Simulation summary

1. orthorhombic lanthanum rhodium germanide (La3Rh4Ge4) in Immm, -3% biaxial strain parallel to (001): r2SCAN meta-GGA unit cell dimension a 4.067 angstrom, b-axis lattice constant 4.118 angstrom, c 26.14 angstrom, D_calc 8.489 g/cm³, average nearest-neighbor distance 2.639 angstrom, distance from germanium to the closest atom in its first coordination shell 2.436 angstrom [experiment: La3Rh4Ge4 (Immm): a = 4.175, b = 4.241, c = 25.234 Å (X-ray diffraction, on the paper's own axes); unstrained La3Rh4Ge4 (U3Ni4Si4 type, Immm): density 8.32 g/cm³]
2. rhombohedral vanadium platinum sulfide (VPt2S6) in R-3, spin polarisation off: r²SCAN+rVV10 unit cell dimension a 6.018 angstrom, c 16.05 angstrom, D_calc 6.269 g/cm³, average nearest-neighbor distance 2.378 angstrom
3. scheelite-type ZnSrF4: r2SCAN meta-GGA unit cell dimension a 5.452 angstrom, c 11.62 angstrom, D_calc 4.402 g/cm³, average nearest-neighbor distance 2.018 angstrom, distance from strontium to the closest atom in its first coordination shell 2.478 angstrom, maximum first-shell bond length around strontium 2.504 angstrom [experiment: a = 5.44, c = 11.645 Å (scheelite)]
4. orthorhombic ordered LaPtSi0.5Ge1.5 in Amm2, uniaxial [001] strain of +3%: r2SCAN meta-GGA unit cell dimension a 4.331 angstrom, b-axis lattice constant 4.380 angstrom, c 17.68 angstrom, D_calc 9.051 g/cm³, average nearest-neighbor distance 2.688 angstrom, distance from platinum to the closest atom in its first coordination shell 2.396 angstrom
5. tetragonal tantalum titanium niobium germanide (TaTiNb4Ge4) in P4/m: r2SCAN meta-GGA unit cell dimension a 6.805 angstrom, c 3.564 angstrom, D_calc 8.963 g/cm³, average nearest-neighbor distance 2.597 angstrom, distance from titanium to the closest atom in its first coordination shell 2.623 angstrom, maximum first-shell bond length around titanium 2.623 angstrom
6. tetragonal intermetallic TiCo4Al5 in P4/mmm: r2SCAN meta-GGA unit cell dimension a 2.811 angstrom, c 15.41 angstrom, D_calc 5.709 g/cm³, average nearest-neighbor distance 2.478 angstrom
7. trigonal ordered GaP0.5As0.25Sb0.25 in P3m1: r2SCAN meta-GGA unit cell dimension a 3.998 angstrom, c 13.23 angstrom, D_calc 4.874 g/cm³, average nearest-neighbor distance 2.414 angstrom, distance from phosphorus to the closest atom in its first coordination shell 2.357 angstrom, maximum first-shell bond length around phosphorus 2.423 angstrom
8. tetragonal iron mononitride in I4/mmm: DFT (PBEsol) unit cell dimension a 2.841 angstrom, c 4.003 angstrom, D_calc 7.181 g/cm³, average nearest-neighbor distance 2.001 angstrom
9. scheelite-type calcium molybdate in I41/a, under an applied pressure of 4 GPa: HSE06 hybrid DFT unit cell dimension a 5.177 angstrom, c 11.25 angstrom, D_calc 4.407 g/cm³, average nearest-neighbor distance 1.871 angstrom, distance from oxygen to the closest atom in its first coordination shell 1.762 angstrom, maximum first-shell bond length around oxygen 1.762 angstrom [experiment: CaMoO4 (powellite (scheelite type), I41/a) at ambient pressure: density 4.256 g/cm³ (298 K, X-ray density, X-ray diffraction); CaMoO4 (scheelite, I41/a) at ambient pressure: a = 5.226, c = 11.43 Å (298 K, X-ray diffraction)]
10. monoclinic ordered TiPtS1.5Se2.5 in Pm: r²SCAN+rVV10 unit cell dimension a 6.198 angstrom, b-axis lattice constant 3.580 angstrom, c 11.39 angstrom, D_calc 6.417 g/cm³, average nearest-neighbor distance 2.464 angstrom, conventional-cell β 90.03 degrees
11. orthorhombic iridium diboride in Pmmn, under an applied pressure of 5 GPa: r2SCAN meta-GGA unit cell dimension a 3.127 angstrom, b-axis lattice constant 4.510 angstrom, c 4.006 angstrom, D_calc 12.57 g/cm³, average nearest-neighbor distance 1.916 angstrom, distance from iridium to the closest atom in its first coordination shell 2.146 angstrom
12. cubic intermetallic Nb3Ru in Pm-3n, uniaxial [111] strain of +1%: r2SCAN meta-GGA unit cell dimension a 5.146 angstrom, D_calc 9.258 g/cm³, average nearest-neighbor distance 2.646 angstrom, distance from niobium to the closest atom in its first coordination shell 2.573 angstrom, maximum first-shell bond length around niobium 3.173 angstrom, average strain perpendicular to the loading direction -0.371 %